ScN (space group P-6m2) was studied in DFT-PBEsol, where its volume equals 11.5 Å³/atom. When ScN (Fm-3m) is measured, the volume is 11.39 Å³/atom (diffraction).
Within DFT-r2SCAN, rock salt ScP is found to have a G_Hill of 70.43 GPa, a Young's modulus (Voigt–Reuss–Hill average) of 171.8 GPa, an elastic tensor component C11 of 226.8 GPa, an elastic tensor component C12 of 40.01 GPa, an elastic tensor component C44 of 58.23 GPa and an ω_max(Γ) of the simulation cell of 322.4 cm^-1.
NaFeS3 (space group R-3) (+1% biaxial strain in the (0001) plane) was studied in DFT-HSE06, where its total energy per atom referenced to zero strain equals 1.765 meV per atom and its avg. in-plane stress (+ = tension) equals 1.454 GPa.
Within GW (G0W0 from HSE06), MgSc₂ZrO₆ (space group No. 146) is found to have a calculated min. direct gap of 7.213 eV.
Within DFT-PBEsol, GeTiO3 (space group R-3) is found to have a volume of 14.1 Å³/atom.
CsTiO₆Br (space group No. 149) (on the lattice of CsTiO6I) was studied in GW (G0W0 from PBE), where its calculated E_gap equals 2.61 eV.
Within DFT-r2SCAN, RbRhSe2 (space group R3m) is found to have a volume of 24.2 Å³/atom.
Ca₂PtGaO₆ (space group No. 148) (at 8 GPa) was studied in DFT-HSE06 (remark: without LO-TO splitting), where its highest-frequency Γ mode without LO–TO splitting equals 812 cm^-1.
TiRuAl (space group No. 63) was studied in DFT-PBEsol, where its bulk elastic modulus equals 173 GPa.
Within MS-B86bl, Sc₂Co₃Al (space group No. 166) is found to have a DOS near EF (about ±0.2 eV) of 1.066 states/eV per atom.
SiSe₂ (space group No. 20) was studied in r²SCAN+D4 (remark: without LO-TO splitting), where its highest-frequency Γ mode without LO–TO splitting equals 463 cm^-1. As measured, SiSe2 (bulk chain structure of edge-sharing tetrahedra, Ibam) has a highest zone-centre phonon of 515 cm⁻¹ (Raman).
Within DFT-PBEsol, CuGaW₂O₆ (space group No. 146) (-0.8% biaxial strain in the (0001) plane) is found to have a volume of 10.3 Å³/atom.
Co₄Ni (space group No. 71) was studied in DFT-PBEsol (remark: without LO-TO splitting), where its highest-frequency Γ mode without LO–TO splitting equals 260 cm^-1.
K₂TeO₄ (space group No. 139) was studied in DFT-HSE06, where its theoretical density equals 4.294 g/cm3, its average nearest-neighbour interatomic distance equals 2.140 Å, its lattice parameter a equals 3.940 Å, its unit-cell parameter c equals 13.44 Å and its ⟨dNN⟩ (K site, 9-fold coordination) equals 2.837 Å.
Zr2SnS5Te (space group P1) was studied in PET-MAD-S 1.6+D3(BJ) (machine-learned potential) (remark: without LO-TO splitting), where its highest-frequency Γ mode without LO–TO splitting equals 325 cm^-1.
Within DFT-HSE06, NbW (space group Fd-3m) is found to have a volume of 16.6 Å³/atom.
ordered Cs₀.₂₅K₀.₂₅Rb₀.₅AgTe (space group No. 107) was studied in DFT-r2SCAN (remark: doubtful), where its ε∞ (isotropic average) equals 5.885 and its static refractive index n(0) averaged over directions equals 2.426.
Ti₃Pt₃Pb₂Si (space group No. 156) was studied in DFT-r2SCAN, where its formation energy per atom equals -0.75 eV per atom.
ordered Rb₀.₅Cs₀.₅ScS₂ (space group No. 187) was studied in GW (G0W0 from PBEsol), where its calculated min. direct gap equals 3.990 eV.
PdSn₂ (space group No. 140) was studied in WC, where its DOS near EF (about ±0.2 eV) equals 0.420 states/eV per atom.
Within DFT-HSE06, BSe (space group No. 194) is found to have a calculated E_gap of 0.00 eV.
WVGe₂Si₂ (space group No. 8) was studied in DFT-r2SCAN, where its DOS near EF (about ±0.2 eV) equals 0.332 states/eV per atom, its isotropically averaged Drude plasma energy equals 3.715 eV and its ⟨ρλ⟩ (orientational average) equals 17.24 10⁻¹⁶ Ω m².
Within DFT-PBEsol, BaMg₂InGa (space group No. 107) is found to have a bulk elastic modulus of 39 GPa.
Within DFT-HSE06, ordered Zr₀.₂₅Ti₀.₂₅Hf₀.₅O₂ (space group No. 71) (on the lattice of ZrTiGe2O8) is found to have a calculated min. direct gap of 4.821 eV.